First-principles data

LuPd3 (Pm-3m) by the bands' velocities (r2SCAN, with PBEsol's spin-orbit correction) => r²SCAN intraband plasma frequency with spin-orbit coupling correction, if any 4.81 eV
rhombohedral Y4N3 (#166) by r2SCAN+rVV10 => net magnetic moment μ 0.00 Bohr magnetons per atom
orthorhombic YWN2 (#62) by r²SCAN (remark: without scattering by electrons; metallic, and in good metals electrons carry most of the heat; the lattice part leaves out scattering by electrons, so may be too high) => r2SCAN phonon thermal conductivity in the a direction at 300 K from Boltzmann transport theory 17.82 W/m·K, lattice thermal conductivity along the b axis at 300 K (BTE, r2SCAN) 34.63 W/m·K, lattice contribution to the c-axis thermal conductivity at 300 K from Boltzmann transport theory at the r2SCAN level 16.97 W/m·K, isotopically pure average lattice thermal conductivity at 300 K (r2SCAN, BTE) 23.60 W/m·K, lattice contribution to the thermal conductivity at 300 K, maximized over direction (Boltzmann equation, r2SCAN functional) 34.63 W/m·K
Cu2GaAlTe2S2 (C2), (10-1) surface by r²SCAN => surface energy σ 0.68 J/m^2
orthorhombic Sc6Ni2Si (#71) by r²SCAN => width of the hyperbolic energy window 0.00 eV, C* 4, CIE L* 77, CIELAB a* -1, colour coordinate b* 3, minimum plasma energy over polarizations 1.40 eV
chalcopyrite BeGeP2 by r²SCAN => r2SCAN phonon thermal conductivity in the a direction at 300 K from Boltzmann transport theory 66.47 W/m·K, lattice thermal conductivity along the b axis at 300 K (BTE, r2SCAN) 66.47 W/m·K, lattice contribution to the c-axis thermal conductivity at 300 K from Boltzmann transport theory at the r2SCAN level 69.89 W/m·K, phonon MFP at 50% of cumulative κL at 300 K from the Boltzmann transport equation with r2SCAN 517.4 nm, isotopically pure average lattice thermal conductivity at 300 K (r2SCAN, BTE) 80.79 W/m·K, four-phonon contribution to the total scattering rate of heat-carrying phonons at 300 K (r2SCAN) 5.4 %
clinopyroxene ZnSiO3 (C2/c) by r²SCAN => mass density 4.24 g/cm³, E_compound − E_competing phases 28 meV per atom, cohesive energy Ec 5.40 eV per atom; vs expt.: ZnSiO3 (amorphous): density = 3.86 g/cm³ (glass)
chalcopyrite silver gallium telluride by an optimally tuned hybrid (PBE-based, with a spin-orbit correction) => calculated optimally tuned hybrid-functional separation between the lowest direct gap and the fundamental gap 0.00 eV
monoclinic InSbS4 (#10) by derived from AMSET without the carriers' screening of phonons (r2SCAN's bands fitted to HSE06's, with spin-orbit coupling), and from the phonons' Boltzmann equation (r2SCAN+rVV10) => peak n-type ZT at 900 K with the lattice thermal conductivity scaled from 300 K 0.287
monoclinic ordered Mg0.2Zn0.8O (#12) by HSE06 => calculated electronic band gap 3.21 eV; vs expt.: Mg0.2Zn0.8O (wurtzite, P63mc): band gap = 3.58 eV (film, 300 K, UV-Vis transmittance and reflectance)
orthorhombic ordered Ge0.5Si0.5O2 (#20), temperature: 300, grain: 20 by r²SCAN => lattice contribution to the thermal conductivity at 300 K, maximized over direction (Boltzmann equation, r2SCAN functional) 7.12 W/m·K, isotopically pure average lattice thermal conductivity at 300 K (r2SCAN, BTE) 5.21 W/m·K, four-phonon scattering fraction for heat-carrying modes at 300 K from the Boltzmann transport equation with r2SCAN 45.0 %, phonon MFP at 50% of cumulative κL at 300 K from the Boltzmann transport equation with r2SCAN 10.4 nm, r2SCAN phonon thermal conductivity in the a direction at 300 K from Boltzmann transport theory 3.77 W/m·K, lattice thermal conductivity along the b axis at 300 K (BTE, r2SCAN) 4.66 W/m·K
monoclinic ZnRuO4 (#13) by r²SCAN => net magnetic moment μ 0.00 Bohr magnetons per atom